DFT results

According to DFT (LDA), B6NP5 (Pmm2) (remark: doubtful: it includes the strain energy of another functional's geometry) has an energy of formation of -0.43 eV/atom.
According to PBEsol+DMFT, CuAgSrBaO4 (Pmmm) ([100], [001] shear strain component = +3.6%) has a largest lasting moment of a d shell in the paramagnet of 0.016 μB, a largest instantaneous moment of a d shell of 0.392 μB and a mass enhancement of the quasiparticles of 1.004.
At the PET-OMat-S (machine-learned potential) level, Ni5Co6Ir (Cmmm) (uniaxial [001] strain of +4.5%) (remark: doubtful: it relaxed to a cell whose proportions differ from the given one's by over 8%) shows an energy relative to the unstrained cell of 12.95 meV/atom and a uniaxial stress, positive in tension of 8.636 GPa.
At the DFT-r2SCAN level, BaZrPd2Sb2 (P-3m1) shows a density of states within about 0.2 eV of the Fermi level of 0.445 states/eV per atom.
At the DFT-HSE06 level, NiLiBaF6 (C2) shows a net moment of 0.11 μB/atom.
According to DFT-HSE06, Pb4CdSe3Te2 (R-3m) has a mean electron mass of 0.19 m_e.
At the DFT-PBEsol level, Ti5Mo4Ru (P4/mmm) shows a volume of 15.0 Å³/atom.
At the PET-OMat-S (machine-learned potential) level, Y4GeAsSe2 (P2/m) (remark: without LO-TO splitting) shows a top optical phonon of 203 cm-1.
At the DFT-HSE06 level, ZnSb2O6 (C2/m) shows a volume of 12.3 Å³/atom. Experimentally, ZnSb2O6 (P42/mnm) has a volume of 11.19 Å³/atom (diffraction).
According to DFT (LDA), Ti2ZrHfTe8 (P2/m) (uniaxial [100] strain of -2.25%) has a density of states within about 0.4 eV of the Fermi level of 0.456 states/eV per atom.
According to AM05, Ga2CaSe2Te2 (Cccm) (biaxial ε_∥ = +3.6%, (001) plane) has a hole mass (harmonic mean over directions) of 0.581 m_e.
At the rSCAN level, Ga2O6BrCl (R3m) (remark: doubtful: it includes the strain energy of another functional's geometry) shows an energy of formation of -0.12 eV/atom.